When TiAl3-type VPt<sub>3</sub> is calculated with r2SCAN-L, the net moment is 0.2 μB per atom. Measurements on it find a saturation moment per atom of 0.025 μB (4.2 K, high-field magnetization to 150 kOe).
We ran DFT (PBEsol) on Sc<sub>3</sub>CoAg<sub>2</sub> [P4/mmm, no. 123] and found that its net moment is 0.1 μB per atom.